* BeSb₂Si(101) (I4̄2d): r2SCAN+rVV10 specific surface energy 0.95 J m-2
* rock-salt PbSe: r2SCAN+rVV10 density 8.21 g/cm^3, decomposition energy (negative if stable) -358 meV per atom, E_coh 3.57 eV per atom [experimental value: density = 8.08 g/cm³ (clausthalite, given as specific gravity, natural mineral), cohesive energy = 523 kJ/mol (heats of formation)]
* realgar (As₄S₄) (P2₁/c): Boltzmann transport at a constant relaxation time (r2SCAN's bands fitted to HSE06's, with spin-orbit coupling) m*_cond (p = 10²¹ cm⁻³, T = 600 K) 4.28 m_0, Seebeck coefficient at 600 K and a hole concentration of 10²¹ cm⁻³ in the constant relaxation time approximation 138 μV/K, n-type PF_best/PF_worst at 600 K and the optimal doping for the best axis 2.1, thermoelectric power factor (PF) anisotropy ratio, best/worst axis, with hole doping optimised for the best axis (T = 600 K) 2.1, n-type Fermi surface complexity factor N_v*K* (10²¹ cm⁻³, 600 K) 0.4, complexity factor N_v*K* for p-type doping of 10²¹ carriers/cm³ at 600 K 0.5
* AlO₄Sb (Cmm2): r2SCAN volume per atom 10.2 Å³/atom
* ZnBe31O32 (P-4m2): HSE06 calculated electronic band gap 8.45 eV
* spinel Cd₂O₄Si: r2SCAN volume per atom 11.7 Å³/atom
* Lu2CrSbO7 (Imma): r2SCAN+U volume per atom 11.7 Å³/atom
* Ba₂O₅Sc₂ (Pbam): r2SCAN frequency shift per unit pressure of the highest Gamma-point phonon 5.38 cm⁻¹ per GPa, Grüneisen parameter γ of the highest Γ-point mode 0.80, frequency–pressure slope of the highest-lying Raman line 5.38 cm⁻¹ per GPa, minimum Grüneisen parameter of zone-center modes above 50 cm⁻¹ -0.10, bulk modulus K under hydrostatic loading 108 GPa, highest Γ-point phonon frequency without LO–TO splitting 724 cm-1
* Ca₂NiO₆Sb (P1̄): r2SCAN+U volume per atom 11.4 Å³/atom
* Nb₂SiTe₄ (P1̄): Boltzmann equation in r2SCAN+rVV10 proportion of κ_L due to wave-like phonon tunnelling at 300 K (Boltzmann equation, r2SCAN) 0.75 %, ratio of largest to smallest principal lattice thermal conductivity at 300 K from the phonon Boltzmann equation at the r²SCAN level 9.74, r2SCAN BTE phonon thermal conductivity κ_ph in the direction of poorest heat conduction at 300 K 1.91 W/m·K, average relative linewidth ⟨Γ/ω⟩ at 300 K from the r2SCAN phonon Boltzmann equation 0.74 %, average lattice thermal conductivity at 300 K (r2SCAN+rVV10) 12.7 W/m·K
* HfSnO3 (R3m), (10-11) surface: r2SCAN (remark: may be polar) specific surface energy 0.91 J m-2
* Co₂InSbTa₂ (P4̄m2): r2SCAN+rVV10 magnetic moment 0.00 μB per atom
* CdO₂Sr (P3m1): DD-r2SCANH with spin-orbit coupling calculated electronic band gap 3.49 eV
* V₂CH₂(0001) (P3̄m1): PBEsol work function Φ 4.61 eV
* Cd₂FeNbO₆ (R3): r2SCAN+U E_f -2.02 eV per atom
* Te₄Zr₅ (I4/m): r2SCAN volume per atom 25.4 Å³/atom [experimental value: volume = 24.74 Å³/atom (293 K, diffraction)]
* BaLaScZrO6 (R3): r2SCAN volume per atom 14.2 Å³/atom
* Ca2PtInGaAs3 (P-6m2): r2SCAN+rVV10 G 33 GPa, modulus of elasticity in tension 85 GPa
* AlAsGe₂Si₂ (P3m1): r2SCAN density 3.83 g/cm^3, decomposition energy (negative if stable) 58 meV per atom, E_coh 4.08 eV per atom
* AlCrP (I4mm): HSE06 with spin-orbit coupling where it matters, at 300 K valence-band DOS effective mass m_d* from HSE06 1.57 m_0
* Cr₃Ge₄N₁₆Ta₃Zr₂ (P2): a learned potential, harmonic, on a structure that the potential relaxed and DFT didn't lowest Γ-point optical phonon frequency from a machine-learned potential (negative if imaginary) 40 cm-1, MLIP highest zone-center phonon frequency without the non-analytical correction 838 cm-1, lowest vibrational wavenumber among modes that double the unit cell (machine-learned force field, negative when imaginary) -10 cm-1, largest imaginary phonon frequency from a machine-learning potential (given as negative, 0 if none) -10 cm-1, upper limit of the phonon spectrum predicted by an ML potential 838 cm-1
* Al₄As₄Ca (P3̄m1): a learned potential, Reuss's bound at 300 K, on a structure that the potential relaxed and DFT didn't MLIP-predicted bulk modulus (Reuss average) at 300 K 68.6 GPa
* Mg₄O₅W (R3̄m): r2SCAN+U E_f -2.47 eV per atom
* BaO₃Zn₂ (Immm): r2SCAN calculated smallest direct band-gap energy E_g,dir 2.64 eV